Simulation summary

rock-salt PbSe [Fm-3m]
functional: DFT (PBE)
G_VRH: 26.73 GPa
VRH-averaged elastic modulus E: 67.34 GPa
C11: 113.7 GPa
C12: 13.29 GPa
C44: 17.04 GPa
isotropic Poisson ratio (VRH): 0.260
experimental value: shear modulus 25.3 GPa (300 K, from measured sound speeds, ultrasonic pulse-echo), Young's modulus 64.3 GPa (polycrystal, PECS sintered, resonant ultrasound spectroscopy), C11 124 GPa (cubic), C12 19.3 GPa (300 K), C44 15.9 GPa (300 K), Poisson's ratio 0.29 (rock salt, ultrasonic sound velocity)

intermetallic TaV₂Mn₃Sn₂ [Amm2]
functional: DFT (PBEsol)
mean Ta–neighbor distance (12 nearest neighbors): 2.758 Å

γ-GaSe [R3m]
functional: rev-vdW-DF2
V/N: 25 Å3/atom
experimental value: GaSe (P63/mmc): volume 24.13 Å³/atom (diffraction)

Ge₃N₄ [I4̄3d], neutral germanium interstitial (Geᵢ), 28-atom supercell, N-rich conditions
functional: rev-vdW-DF2
remark: doubtful: it includes the strain energy of another functional's geometry
E_form: 8.1 eV

PdPTe [Cm]
functional: DFT (PBE)
remark: doubtful: it includes the strain energy of another functional's geometry
E_f: -0.1 eV per atom

ordered In₀.₇₅Ga₀.₂₅P [Amm2]
functional: DFT (PBEsol)
calculated largest Eg near the Fermi energy: 0.542 eV
calculated gap between the highest occupied and lowest unoccupied levels: 0.542 eV
experimental value: In0.75Ga0.25P (P63mc): band gap 1.6 eV (nanostructure, 10 K, photoluminescence assigned to band-to-band emission)

As₂Se₃ [R3̄m], 2D slab, 2L
functional: r2SCAN+rVV10
E_vac − E_CBM: 4.6 eV

SnGe3N2Br2, sheet
functional: SevenNet-0 (machine-learned potential)
remark: doubtful: it relaxed to a cell whose proportions differ from the given one's by over 8%
mixing enthalpy ΔH_mix with respect to Sn₂NBr and Ge₂NBr in the same 2D structure: 19.45 meV/atom

ordered Ge₁.₅Si₁.₅N₄ [C2], gallium-on-germanium substitution (Ga_Ge) (site 1 of 2), 1/6 substitution
functional: RPBE
calculated largest Eg near the Fermi energy: 3.060 eV
calculated gap between the highest occupied and lowest unoccupied levels: 0.000 eV

ordered Cd₀.₅Hg₀.₅Se [P3m1], (112̄0)-oriented surface, 8.8 Å thick film
functional: PBE+D3(BJ)
calculated lowest direct bandgap: 1.090 eV

Sb₆STe₈ [C2/m], 2D slab, 2L
functional: PBE+D3(BJ)
E_vac − E_CBM: 4.3 eV

C [Fd3̄m], (111)-oriented surface, H-capped slab of thickness 16.5 Å
functional: HSE06 hybrid DFT
calculated lowest direct bandgap: 3.202 eV
experimental value: bulk C (diamond, Fd-3m): smallest direct gap 7.4 eV (single crystal, 300 K, type IIa, optical)

Co4SiGe [P21/m], (010) surface, 5.6 Å film
functional: DFT-LDA
average DOS within approximately ±0.2 eV of the Fermi level: 1.323 states/eV per atom
spin polarization near the Fermi level: -54.37 %
highest spin moment of any atom: 1.561 μ_B

rock salt MgSe [Fm3̄m]
functional: PET-OMat-S (machine-learned potential)
highest Γ-point phonon frequency of the simulation cell: 210.0 cm-1

GeBiSbTe4 [R3m]
functional: HSE06@PBE
calculated largest Eg near the Fermi energy: 0.739 eV
calculated gap between the highest occupied and lowest unoccupied levels: 0.739 eV
experimental value: GeBiSbTe4 (trigonal, R-3m): band gap 0.2 eV

Pb2SeTe [R-3m], Cl substituting for Se, 1 in 7
functional: DFT (PBEsol)
cell parameter a: 4.448 Å
lattice parameter c: 21.80 Å
mean dopant-site bond length (CN = 6): 3.190 Å
per-atom volume change ΔV/V0: 0.367 %

iron nickel arsenide (FeNiAs₄) [R3̄m], (112̄0)-oriented surface, 6.1 Å thick film
functional: DFT (PBEsol)
remark: doubtful
surface energy per unit area: 0.7 J/m^2

magnesium tin arsenide (Mg₂Sn₂As₃) [R3m], (112̄0)-oriented surface, 10.1 Å thick film
functional: DFT (PBE)
average distance from each atom to its closest neighbor: 2.655 Å
geometric slab thickness excluding atomic radii: 8.707 Å
minimum atomic pair distance r_min: 2.562 Å

C49 TiSi2 [Cmcm], (001) surface, 5.3 Å film
functional: r2SCAN meta-GGA
E_vac − EF: 4.5 eV
experimental value: TiSi2 (Fddd): work function 4.53 eV (photoemission in ultrahigh vacuum)

lutetium aluminum oxide (LuAlO₃) [R3m], tin-on-lutetium substitution (Sn_Lu), 1/7 substitution
functional: DFT (PBE)
remark: doubtful
total spin magnetic moment of the cell: 0.925 μ_B

europium telluride (EuTe) [Fm3̄m], (001)-oriented surface, 6.4 Å thick film
functional: revPBE
remark: doubtful: it includes the strain energy of another functional's geometry
surface energy per unit area: 0.1 J/m^2

intermetallic Pt₂CuAl [P4/mmm], tin-on-aluminum substitution (Sn_Al), x_Sn = 12.5%
functional: DFT (PBE)
cell parameter a: 3.996 Å
lattice parameter c: 3.594 Å
mean dopant-site bond length (CN = 12): 2.788 Å
per-atom volume change ΔV/V0: 1.743 %

zinc blende SnC
functional: SCAN
V/N: 16 Å3/atom

calcium indium arsenide (Ca₃In₂As₄) [Pnnm], neutral antisite indium on the arsenic sublattice (In_As) (6-fold site), 36-atom cell, μi = μi(pure element)
functional: DFT (PBEsol)
remark: doubtful
E_form: 2.2 eV